First-principles data

| Crystal | Symmetry | System | Functional | Remark | Result | measured |
|---|---|---|---|---|---|---|
| hexagonal strontium palladium silicide (SrPdSi) | P6$_3$/mmc, No. 194 | - | DFT (PBEsol) | doubtful | c-axis resistivity scaling figure of merit (ρ$_{0λ}$) 45.18 10⁻¹⁶ Ω m² | - |
| tetragonal Al$_3$P$_2$Sb | I$\bar{4}$m2, No. 119 | ε_[001] = -1%, uniaxial | r2SCAN meta-GGA | without LO-TO splitting | highest-frequency Γ mode without LO–TO splitting 421 cm^-1 | - |
| trigonal potassium bismuth sulfide | P$\bar{3}$m1, No. 164 | - | DFT (PBEsol) | - | calculated E$_{gap}$ 1.21 eV | KBiS2 (R-3m): optical gap = 1.55 eV (at room temperature, by diffuse reflectance, on a powder) |
| kappa-carbide Co$_3$AlC | - | - | HSEsol | - | near-Fermi-level density of states (DOS, window half-width ≈ 0.2 eV) 0.201 states/eV per atom | - |
| tetragonal MoCr$_7$ intermetallic | I4/mmm, No. 139 | ε$_{biax}$ = -2% in the (001) plane | SCAN | - | calculated E$_{gap}$ 0.00 eV | - |
| tetragonal Ta$_8$Ga intermetallic | I4/mmm, No. 139 | - | HSE06 hybrid DFT | - | calculated E$_{gap}$ 0.00 eV | - |
| L12 TiPd$_3$ | - | ε$_{biax}$ = +2% in the (001) plane | revTPSS | - | calculated E$_{gap}$ 0.00 eV | - |
| Ga2Al4PNAs4 | Cm | +3% shear strain between [001] and [010] | DSH | - | calculated E$_{gap}$ 1.15 eV | - |
| tetragonal ordered Mg$_{0.5}$Zn$_{0.5}$Y | P4/mmm, No. 123 | - | DFT (PBEsol) | - | ρ$_{calc}$ 4.586 g/cc; mean nearest-neighbor separation 3.101 Å; a-axis length 3.563 Å; lattice parameter c 7.630 Å; average Y-site bond length (13 nearest neighbors) 3.305 Å | - |
| trigonal BiAgSeS | P3m1, No. 156 | at the lattice parameters of YAgSeS | HSE06 hybrid DFT | - | mean nearest-neighbor separation 2.620 Å; average Bi-site bond length (6 nearest neighbors) 2.860 Å | - |
| tetragonal manganese silver gold sulfide (MnAgAu$_2$S$_4$) | I$\bar{4}$2m, No. 121 | - | MACE-MPA-0 (machine-learned potential) | doubtful: the cell and its end members may not have kept one structure | excess enthalpy over a mechanical mixture of I$\bar{4}$2m MnAg$_3$S$_4$ and I$\bar{4}$2m MnAu$_3$S$_4$ -6.586 meV atom⁻¹ | - |
| hexagonal VCrIr$_3$Co$_3$ intermetallic | P$\bar{6}$m2, No. 187 | - | LAK | doubtful: the cells may be in different spin or electronic states, so their differences needn't come from the stated change | near-Fermi-level density of states (DOS, window half-width ≈ 0.2 eV) 0.790 states/eV per atom; spin polarisation of the electronic states near the Fermi level -8.04 %; maximum local spin moment 2.690 μB | - |
| Ta2AlC MAX phase | P63/mmc | - | HISS | - | near-Fermi-level density of states (DOS, window half-width ≈ 0.2 eV) 0.270 states/eV per atom | - |
| Cu3Au-type Ni$_3$Mn | - | at the lattice parameters of Ni$_3$Pd | LDA+SOC | - | magnetization M 1.13 μ_B/atom | unstrained Ni0.75Mn0.25 (Pm-3m): saturation moment per atom = 1.02 μB (atomically ordered) |
| tetragonal HfNb$_3$Zn$_4$ intermetallic | I4/mmm, No. 139 | - | DFT (PBEsol) | - | lowest ω$_{opt}$(Γ) (< 0 if imaginary) 32.59 cm^-1 | - |
| cubic Ba$_2$LuAsO$_6$ | Fm$\bar{3}$m, No. 225 | - | DFT (PBEsol) | - | static k value 20.0 | - |
| Li4CuNBrCl | Imm2 | -0.5% biaxial strain in the (010) plane | GW (G₀W₀@r²SCAN) | - | calculated direct gap E$_g$,dir 2.078 eV | - |
| HfTi3P2 | I4mm | - | r2SCAN meta-GGA | - | phonon-limited in-plane resistivity ρ$_{ab}$ at 300 K 15.94 μΩ·cm; phonon-limited electrical resistivity ρ$_c$ at 300 K 54.18 μΩ·cm; electron-phonon coupling parameter 0.247; 300 K electron mean free path 8.073 nm | - |
| orthorhombic Ga$_4$P$_2$AsSb | Pmm2, No. 25 | - | PBEsol+D3(BJ)-ATM+SOC | - | calculated E$_{gap}$ 0.38 eV | - |
| cubic NbPtIn intermetallic | F$\bar{4}$3m, No. 216 | - | QSGW | - | calculated E$_{gap}$ 0.92 eV | - |
| tetragonal YGeTe | P4/nmm, No. 129 | - | DFT (PBEsol) | - | electrical resistivity at 300 K 48.9 μΩ·cm | - |
| tetragonal potassium gold carbide (KAuC$_2$) | P4$_2$/mmc, No. 131 | ε$_{biax}$ = -1.2% in the (001) plane | PET-OMat-S (machine-learned potential) | - | volume 26.2 Å³ per atom | - |
| orthorhombic W$_3$Pt$_6$CoCu$_2$ intermetallic | Cmmm, No. 65 | - | HISS | - | calculated E$_{gap}$ 0.00 eV | - |
| tetragonal manganese cobalt sulfide (MnCoS$_2$) | P$\bar{4}$m2, No. 115 | - | DFT-LDA | - | lowest ω$_{opt}$(Γ) (< 0 if imaginary) 255.4 cm^-1 | - |
| orthorhombic sodium palladium oxide (Na$_2$Pd$_3$O$_4$) | Immm, No. 71 | ε_[001] = -1%, uniaxial | optPBE-vdW | - | volume 12.6 Å³ per atom | - |
| cubic nickel nitride (Ni$_8$N) | Fm$\bar{3}$m, No. 225 | - | DFT (PBEsol) | - | elastic stiffness c44 90.05 GPa; maximum local spin moment 0.619 μB; Hill-averaged Poisson ratio 0.351; aggregate compressional wave velocity V$_P$ 6.098 km s⁻¹; S-wave velocity of the polycrystalline material 2.921 km s⁻¹; Debye temperature from elastic constants 453.8 K | - |
| hexagonal LaCaNi$_4$In$_2$ intermetallic | P$\bar{6}$m2, No. 187 | - | HSE06 hybrid DFT | - | ΔH$_f$ -0.31 eV atom⁻¹ | - |
| orthorhombic CrIr$_5$ intermetallic | Cmmm, No. 65 | - | optB88-vdW | doubtful: it includes the strain energy of another functional's geometry | ΔH$_f$ -0.14 eV atom⁻¹ | - |
| monoclinic Cd$_2$Sn$_2$As$_2$BiSb | C2, No. 5 | P = 2 GPa | HISS | - | calculated E$_{gap}$ 0.36 eV | - |
| GaSF | P3m1 | - | HSE06+D3 | - | calculated E$_{gap}$ 4.57 eV | - |
| Pd6Ge2S | P-62m | - | DFT (PBEsol) | - | bulk modulus 172 GPa | - |
| RbC | P-62m | - | WC | - | calculated direct gap E$_g$,dir 3.351 eV | - |